Simulation summary

## RuCo$_2$Ni$_2$Si$_{10}$ (ruthenium cobalt nickel silicide) [No. 107], ε$_{biax}$ = -2.25% in the (001) plane
GFN1-xTB (tight binding) results
remark: doubtful: it relaxed to a cell whose proportions differ from the given one's by over 8%
volume: 14.8 Å³/atom

## LaLuAl$_2$O$_6$ (lanthanum lutetium aluminum oxide) [No. 164], ε$_{biax}$ = +0.75% in the (11$\bar{2}$0) plane
r2SCAN meta-GGA results
volume: 12.4 Å³/atom

## Ni$_2$Pd intermetallic [No. 164]
GGA-PBE results
volume: 12.6 Å³/atom

## ZrNiSi$_2$ (zirconium nickel silicide) [No. 31], uniaxially strained by -3% along [001]
PET-OMat-S (machine-learned potential) results
volume: 14.3 Å³/atom

## ordered YScAl$_{0.5}$In$_{0.5}$N$_3$ [No. 10], ε$_{biax}$ = -1.5% in the (001) plane
PET-OMAD-S+D3(BJ) (machine-learned potential) results
volume: 11.5 Å³/atom

## Pb$_2$TiMnO$_6$ (lead titanium manganese oxide) [No. 225]
SevenNet-l3i5 (machine-learned potential) results
remark: not the ground state
volume: 12.3 Å³/atom

## zinc-blende Si$_{0.5}$Ge$_{0.5}$, ε$_{biax}$ = -0.5% in the (001) plane
GGA-PBEsol results
volume: 21.1 Å³/atom

## ordered In$_{0.5}$Al$_{0.5}$N [No. 156], ε$_{biax}$ = -2% in the (0001) plane
DFT-LDA results
volume: 12.3 Å³/atom

## Ru$_3$CoNi$_8$ intermetallic [No. 47]
PET-OMat-S (machine-learned potential) results
volume: 11.7 Å³/atom

## H4FeO2Cl2 [C2/m]
GGA-PBE results
volume: 13.1 Å³/atom
lab value: volume 12.06 Å³/atom (diffraction)

## rutile SnO$_2$, uniaxially strained by -0.75% along [100]
rigid-ion Morse (force field) results
volume: 11.9 Å³/atom
lab value: unstrained SnO2 (P42/mnm): volume 11.97 Å³/atom (diffraction)

## ZrSiO4 [Cmmm]
GGA-PBE results
volume: 10.6 Å³/atom
lab value: ZrSiO4 (I41/amd): volume 10.90 Å³/atom (diffraction)

## Er$_9$W$_4$Mn intermetallic [No. 194]
GGA-PBE results
volume: 24.0 Å³/atom

## Hf$_5$ZrN$_6$ (hafnium zirconium nitride) [No. 187], ε$_{biax}$ = -2.4% in the (11$\bar{2}$0) plane
GGA-PBE results
volume: 11.3 Å³/atom

## Sc2AlBiO6 [R3], +1% biaxial strain in the (0001) plane
GGA-PBEsol results
volume: 11.6 Å³/atom

## ordered Mg$_{0.75}$Zn$_{0.25}$O [No. 221], at p = 20 GPa
GGA-PBEsol results
volume: 8.6 Å³/atom

## Pb$_3$SnS$_4$ (lead tin sulfide) [No. 65]
PET-OMat-S (machine-learned potential) results
volume: 26.5 Å³/atom

## AlAsO$_4$ [No. 82]
MACE-MPA-0 (machine-learned potential) results
volume: 17.6 Å³/atom
lab value: AlAsO4 (P3121): volume 13.68 Å³/atom (diffraction)

## ordered Mg$_{0.25}$Cd$_{0.25}$Zn$_{0.5}$S [No. 156], ε$_{biax}$ = +2% in the (0001) plane
r2SCAN meta-GGA results
volume: 22.3 Å³/atom

## Ag$_2$NaPS$_4$ [No. 112]
MACE-MPA-0+D3(BJ) (machine-learned potential) results
volume: 22.2 Å³/atom

## Zn4SeTe3 [P-4m2]
MACE-MPA-0 (machine-learned potential) results
volume: 28.3 Å³/atom

## ordered Sn$_{0.75}$Si$_{0.25}$ [No. 160]
PET-MAD-S 1.6 (machine-learned potential) results
volume: 31.4 Å³/atom

## Ni$_2$AuAg intermetallic [No. 12], spins antiparallel between neighbouring (100) planes
GGA-PBE results
volume: 14.5 Å³/atom

## YAl$_5$N$_6$ (yttrium aluminum nitride) [No. 164], at p = 8 GPa
GGA-PBEsol results
volume: 9.0 Å³/atom